Simulation summary

rhombohedral rubidium hexachlorozirconate (Rb₂ZrCl₆) (#148), +3.6% biaxial strain in the (11-20) plane | rVV10 | volume 29.9 Å³ per atom [lab value: unstrained Rb2ZrCl6 (Fm-3m): volume 29.29 Å³/atom (diffraction)]
monoclinic Cu₂BeBrCl₃ (#8) | HSE06 | volume 22.1 Å³ per atom
tetragonal In₄AuPd (#123) | r2SCAN | volume 22.7 Å³ per atom
hexagonal AlTa (#187) | MACE-MPA-0 (machine-learned potential) | volume 16.9 Å³ per atom
chalcopyrite BeSiN2 (I-42d) | mBEEF | volume 8.3 Å³ per atom [lab value: BeSiN2 (Pna21): volume 8.36 Å³/atom (diffraction)]
tetragonal trilithium niobate (Li₃NbO₄) (#139), at 3 GPa | r2SCAN+SOC | volume 8.7 Å³ per atom [lab value: Li3NbO4 (C2/m) at ambient pressure: volume 9.48 Å³/atom (300 K, diffraction)]
MgPb4S4Se (C2/m) | PBEsol | volume 24.7 Å³ per atom
α-quartz silicon(IV) oxide (#154), at 12 GPa | PET-OMat-S (machine-learned potential) | volume 10.8 Å³ per atom [lab value: SiO2 (P3121) at ambient pressure: volume 12.58 Å³/atom (diffraction)]
cinnabar-type mercury monoxide, +2.4% uniaxial strain along [0001] | rVV10 | volume 17.2 Å³ per atom [lab value: unstrained HgO (Imm2): volume 16.13 Å³/atom (diffraction)]
trigonal PtRbO₆Cl (#149) | SevenNet-0 (machine-learned potential) | volume 15.4 Å³ per atom
hexagonal ZrTa₃C₄ (#187) | TM | volume 11.4 Å³ per atom
orthorhombic GaSrBaGe (#38) | MS-B86bl | volume 33.3 Å³ per atom